## orthorhombic CuIn2AsTe2 (Imm2, #44)
r²SCAN+rVV10 results
ΔEf: -0.28 eV atom⁻¹

## orthorhombic NaCaTa2O6 (Cmmm, #65)
r2SCAN results
B0: 171 GPa

## TiGeSi (Cmcm)
RPA on RPBE's orbitals, for r²SCAN's lowest face results
RPA surface energy: 1.43 J m⁻²

## Ba2As2Se5 (P21)
r2SCAN results
atomic volume: 30.1 Å3/atom
experiment: volume = 29.21 Å³/atom (293 K, diffraction)

## orthorhombic Sc6GaS4 (Cmcm, #63)
PBEsol results
B0: 98 GPa

## A15 Nb3Os, (221) face
r2SCAN results
surface energy γ: 2.96 J m⁻²

## orthorhombic MnIr2 (Cmmm, #65), (111) face
r2SCAN results
surface energy γ: 2.62 J m⁻²

## Sc8ZrN6 (R-3), interstitial B
r2SCAN results
E_bind (single B interstitial): 0.61 eV
excess volume of the cell with one added B atom over the pristine cell: 5.8 Å3
M_tot(host cell + one B atom) − M_tot(host cell): 0.00 Bohr magnetons

## triclinic ZrMoO4 (P-1, #2)
r2SCAN results
calculated VBM–CBM gap: 0.36 eV

## TiTaSe (P4/nmm), (001) surface
vdW-DF-cx results
surface energy γ: 0.26 J m⁻²

## Sr7PbMn4Sb4O24 (I-4)
r2SCAN results
density: 6.35 g/cm³
energy relative to the most stable decomposition products: 9 meV atom⁻¹
E_coh per atom: 5.04 eV atom⁻¹

## cryolite-type Na3CuF6
r²SCAN+rVV10 results
B0: 58 GPa

## monoclinic Ti6C5 (C2/m, #12), dilute limit of Ga doping
r2SCAN results
enthalpy of solution of Ga: 2.50 eV
E_sol(Ga) at the solubility limit: 3.55 eV
lattice volume change per dissolved gallium atom: 11.9 Å3

## hexagonal NaNbO2 (P6_3/mmc, #194)
r2SCAN results
ΔEf: -2.47 eV atom⁻¹

## trigonal ordered Mg0.2Zn0.8S (P3m1, #156)
HSE06 results
calculated Eg (direct): 3.51 eV

## tetragonal Mn2Co (I4/mmm, #139)
r2SCAN results
atomic volume: 12.6 Å3/atom

## orthorhombic Cu2MgSiSe3S (Pmn2_1, #31)
r2SCAN results
density: 4.41 g/cm³
energy relative to the most stable decomposition products: 14 meV atom⁻¹
E_coh per atom: 3.78 eV atom⁻¹

## monoclinic ErY3Ti4Si2O18 (P2_1, #4)
r²SCAN for the defects, against the other code's G0W0 band edges results
p-type doping limit above the G0W0 VBM: 1.83 eV

## orthorhombic LaMgAl3O7 (Cmm2, #35)
r2SCAN results
atomic volume: 12.4 Å3/atom

## rhombohedral CdAlSbTe (R3m, #160)
r²SCAN+rVV10 results
calculated VBM–CBM gap: 1.41 eV

## BaZnOTe (P63mc)
HSE06 results
calculated VBM–CBM gap: 2.97 eV

## GaZr7Mo8O32 (C2)
HSE06 results
magnetic moment: 0.31 Bohr magnetons per atom

## tetragonal Rh2VSn (I4/mmm, #139)
r2SCAN results
atomic volume: 15.2 Å3/atom
experiment: volume = 15.04 Å³/atom (diffraction)

## Zr2Co2In (P4/mbm), (100) surface
r2SCAN results
electron work function: 3.66 eV